Simulation summary

trigonal CuPt3Au3In3 in P3m1 was studied in v2-sregTM, where its near-Fermi-level density of states (DOS, window half-width ≈ 0.2 eV) equals 0.351 states/eV per atom.

Within r2SCAN, CdPt4Zn3 in I4/mmm is found to have a mass density of 15.11 g/cc, an average nearest-neighbour interatomic distance of 2.683 Å, a lattice constant a of 4.083 Å, a length of lattice vector c of 14.36 Å and an average Cd-site bond length (12 nearest neighbors) of 2.824 Å.

Within PBEsol, cubic MnTiF6 in Fm-3m is found to have an enthalpy of formation of -3.0 eV/atom.

tetragonal CaCoNiSi2 in P42/mmc was studied in SevenNet-0 (machine-learned potential), where its energy relative to the I-4m2 ordering equals -0.155 meV atom⁻¹.

Within PBEsol, monoclinic Cs4NiO4 in C2/m is found to have a near-Fermi-level density of states (DOS, window half-width ≈ 0.2 eV) of 0.845 states/eV per atom, a spin polarization P close to the Fermi level of -99.58 % and a largest local magnetic moment (spin contribution) of 0.865 Bohr magnetons.

NaLaTi2O6 in P4/mmm (+0.8% uniaxial strain along [110]) was studied in MACE-MPA-0 (machine-learned potential), where its volume per atom equals 12 Å³ per atom.

Within PBEsol, SnGeSi4N8 in Pm is found to have a volume per atom of 12 Å³ per atom.

Ni2AgCu6Sn3 in Imm2 (at 10 GPa) was studied in r2SCAN, where its near-Fermi-level density of states (DOS, window half-width ≈ 0.4 eV) equals 0.351 states/eV per atom.

Within PBEsol, trigonal BaHfAs2O8 in P-3m1 (remark: without LO-TO splitting) is found to have an ω_max(Γ) of 987 1/cm.

Within r2SCAN+rVV10, tetragonal MnZn4Cd2 in I4/mmm (remark: not the ground state) is found to have a net magnetic moment μ of 0.4 μ_B/atom.

CaTiPb2O6 in F-43m was studied in OFR2, where its median optical transition energy E_med equals 5.427 eV.

hexagonal ZnSe in P63mc (started as P63mc (form 1)) was studied in Stillinger-Weber (force field), where its volume per atom equals 23 Å³ per atom. Experimentally, ZnSe (F-43m) has a volume of 22.76 Å³/atom (diffraction).